hexagonal GaTe in P63/mmc, sheet, 1 layer by PBEsol+D3 -> cleavage energy Ecl 0.32 J m-2
Hf3CN2 in C2/m by GGA-PBE -> heat of formation -1.56 eV/atom
rutile TiO2(100) surface in P42/mnm, d_slab = 13.9 Å by GGA-PBEsol -> E_vac − E_VBM 7.60 eV; vs experiment: TiO2 (P42/mnm): ionisation energy = 7.36 eV (single crystal, (001) face, photoelectron spectroscopy)
CuPt-ordered In2SbAs in R3m by WC -> V/N 32.0 Å3/atom
InS in P63/mmc, 2D sheet, layer number N = 1 by r²SCAN -> E_vac − E_VBM 6.70 eV
MgHg2S2Se in P3m1, (11-20) surface, 6.3 Å film by GGA-PBE -> calculated band gap 1.41 eV
In2AlSb2As(100) surface in Imm2, d_slab = 8.8 Å by HSE -> calculated minimum direct energy gap 1.522 eV
B20 NiSi, neutral carbon interstitial defect (C_{i}), 32-atom supercell, Si-rich conditions by GGA-PBEsol -> E_f 3.38 eV
diamond cubic Si(110) surface, 3.8 Å slab, dangling bonds saturated with H by rev-vdW-DF2 -> E_vac − E_VBM 5.27 eV
CdSnTe3 in R3m, neutral Cd-on-Te antisite (next to 3 Cd and 3 Sn), 35-atom cell, from the pure elements by SevenNet-l3i5 (machine-learned potential) -> E_f -0.29 eV
TlIn in R-3m, substitutional cadmium impurity at the thallium site (CdTl), doped with 6.25% cadmium by WC -> density of states N(E) averaged over approximately EF ± 0.4 eV 0.606 states/eV per atom
SrSnP, slab model of the (001) surface, around 9 Å in thickness, indices relative to the ordered structure's axes, outermost Sn exchanged for Pb by HSEsol -> calculated band gap 0.00 eV